BaAu₂GeS₂Se₂ (space group P2₁2₁2)
functional: HSE06
theoretical minimum direct band gap: 1.715 eV

W₃MoSe₈ (space group P-6m2)
functional: r2SCAN+rVV10
theoretical minimum direct band gap: 1.319 eV

wolframite-type MgWO4 (space group P2/c), +1% biaxial strain in the (001) plane, other dimensions held
functional: HSE06
theoretical minimum direct band gap: 4.948 eV
hole eff. mass (directional harmonic avg.): 2.401 m_0
energy difference ΔE with respect to the unstrained lattice: 1.779 meV atom⁻¹
⟨σ∥⟩ (tension positive): 3.084 GPa
experiment: unstrained MgWO4 (wolframite, monoclinic, P2/c): band gap = 4.06 eV

LiBiO3 (space group R3c)
functional: evGW@r2SCAN
theoretical minimum direct band gap: 2.282 eV
experiment: LiBiO3 (Pccn): optical gap = 1.8 eV (diffuse reflectance)

YInPb₂O₇ (space group Imma), fixed YInRu₂O₇ cell
functional: PBEsol
theoretical minimum direct band gap: 0.908 eV

Zn3Al3Si2TaO14 (space group P321)
functional: evGW0@r2SCAN
theoretical minimum direct band gap: 6.211 eV

HgI2 (space group C2/m), on the lattice of CdI2
functional: GW (G0W0 from r2SCAN)
theoretical minimum direct band gap: 2.157 eV
experiment: unstrained HgI2 (tetragonal, P42/nmc): band gap = 2.13 eV (298 K)

rock salt radium oxide
functional: HSE06
theoretical minimum direct band gap: 3.124 eV
modulus of rigidity (Hill average): 32.90 GPa
aggregate Young's modulus Y (VRH): 84.94 GPa
elastic constant C11: 113.1 GPa
elastic constant C12: 44.95 GPa
elastic constant C44: 32.14 GPa

cadmium metavanadate (space group Amm2)
functional: B3PW91
theoretical minimum direct band gap: 3.668 eV

ScNiO3 (space group Pnma), spins alternating (010) planes
functional: r²SCAN
theoretical minimum direct band gap: 0.451 eV

He (space group Fm-3m), at 4.5 GPa
functional: HSE06+D3
theoretical minimum direct band gap: 21.88 eV

C6H10ClNPbS2 (space group P-1)
functional: rVV10
remark: doubtful: it relaxed to a cell whose proportions differ from the given one's by over 8%
theoretical minimum direct band gap: 2.908 eV

Sr₄In₆O₁₂S (space group I-43m)
functional: DD-RSH-CAM
theoretical minimum direct band gap: 4.044 eV

MgZrRhIn (space group F-43m)
functional: mTASK
theoretical minimum direct band gap: 1.759 eV

thiourea (CH₄N₂S) phase VI, at a pressure of 2 GPa
functional: DD-r2SCANH
theoretical minimum direct band gap: 5.658 eV

dimorphite (tetraarsenic trisulfide) (space group Pnma), (001) biaxial strain, ε = -1%
functional: rev-vdW-DF2
theoretical minimum direct band gap: 1.635 eV

C10H4I2N4S4 (space group P21/c)
functional: HSE06+D3(BJ)
theoretical minimum direct band gap: 1.599 eV

CS₁₄ (space group R-3m), at a pressure of 1.5 GPa
functional: DD-RSH-CAM
theoretical minimum direct band gap: 4.274 eV

CsCl₃ (space group R-3m)
functional: HSE06
theoretical minimum direct band gap: 4.433 eV

Ba₂SiTeSe₃ (space group P2₁/m)
functional: HSE12
theoretical minimum direct band gap: 3.004 eV

Cu₂NbVO₆ (space group R3), -1.5% uniaxial deformation along [0001]
functional: WC
theoretical minimum direct band gap: 0.847 eV

Ga₄Al₃InAs₆Sb₂ (space group Cm), uniaxial [100] strain of +2.4%, laterally clamped
functional: PBEsol
theoretical minimum direct band gap: 0.195 eV

PtAgO₂ (space group P2/m)
functional: r²SCAN
theoretical minimum direct band gap: 0.991 eV

CaAgBi (space group P6₃mc), at a pressure of 4 GPa
functional: r2SCANh
remark: doubtful
theoretical minimum direct band gap: 0.527 eV